AM05 predicts that the sodium copper arsenide Na2CuAs [Cmcm] (+2% uniaxial strain along [001]) has a calculated smallest direct gap of 0.608 eV.
M06-SX predicts that K4HClBr2 [P2/m] (+2.25% biaxial strain in the (001) plane, other dimensions held) has a calculated smallest direct gap of 5.073 eV.
HSE06 predicts that Au2WS4 [I-42m] (on the lattice of Ag2WS4) has a calculated smallest direct gap of 2.023 eV.
HSE06 predicts that KNaRbIrH6 [F-43m] has a calculated smallest direct gap of 4.906 eV.
evGW0@PBEsol gives Ca2PbBr6 [C2/m] (+2.4% biaxial strain in the (001) plane) a calculated smallest direct gap of 5.066 eV.
LDA gives half-Heusler NbRuSb [F-43m] (-2.4% biaxial strain in the (001) plane) a calculated smallest direct gap of 1.277 eV.
PBEsol gives the beryllium mercury sulfide BeHgS2 [P-4m2] (-2.25% uniaxial strain along [001], other dimensions held) a calculated smallest direct gap of 1.137 eV.
HSE06 gives Ga4C3 [R-3m] a calculated smallest direct gap of 2.133 eV.
DD-r²SCANH gives strontium telluride [P63/mmc] (at 4.5 GPa) a calculated smallest direct gap of 3.183 eV. As measured, SrTe (Fm-3m) at ambient pressure has a smallest direct gap of 3.6 eV (optical spectroscopy).
optB88-vdW gives BaCa2SeO6 [R-3] a calculated smallest direct gap of 1.980 eV.
HSE06 gives ordered Zr0.5Ti0.25Hf0.25O2 [C222] a calculated smallest direct gap of 4.621 eV.
r²SCAN+D3(BJ)+SOC gives SnSTe [I212121] (-2% uniaxial strain along [100]) a calculated smallest direct gap of 1.052 eV.
HSE06 predicts that Cd4ZnS5 [I-4m2] has a calculated smallest direct gap of 2.284 eV.
HSE06 gives lithium hexafluoroplumbate [P-31m] a calculated smallest direct gap of 5.459 eV.
B3PW91 gives ordered Ge0.3Si0.7 [R3m] (+1.5% biaxial strain in the (0001) plane) a calculated smallest direct gap of 1.869 eV.
RS-DDH predicts that LiI [P-3m1] has a calculated smallest direct gap of 6.452 eV. In experiments on LiI (NaCl structure, Fm-3m), the band gap is 6.1 eV.
r2SCAN gives the gold cadmium indium sulfide AuCd2InS4 [I-42m] a calculated smallest direct gap of 0.504 eV.
HSE06+D3(BJ) gives TiSeTe [P63mc] (on the lattice of ZrSeTe) (remark: doubtful: the gap is so narrow that the bands may be crossed or inverted) a calculated smallest direct gap of 0.306 eV.
B3PW91 gives ordered ZnGa0.5Al1.5O4 [R-3m] (+2.4% biaxial strain in the (0001) plane) a calculated smallest direct gap of 5.397 eV.
LDA (VWN) predicts that the hafnium zirconium titanium sulfide HfZrTiS6 [P3m1] has a calculated smallest direct gap of 0.381 eV.
OFR2 predicts that Ba2MgF6 [I4/mmm] has a calculated smallest direct gap of 7.017 eV.
HSE03 predicts that Na6K3As2P [Immm] (+3% biaxial strain in the (010) plane) has a calculated smallest direct gap of 0.934 eV, an energy relative to the unstrained cell of 5.583 meV/atom and a mean in-plane stress, positive in tension of 1.167 GPa.
HSE06 gives ilmenite-type NaNbO3 [R-3] a calculated smallest direct gap of 5.768 eV. In the lab, NaNbO3 (Pbcm) shows a smallest direct gap of 4.45 eV (295 K, spectroscopic ellipsometry).
r²SCANh predicts that BeHF [I212121] (-1% biaxial strain in the (100) plane) has a calculated smallest direct gap of 7.833 eV.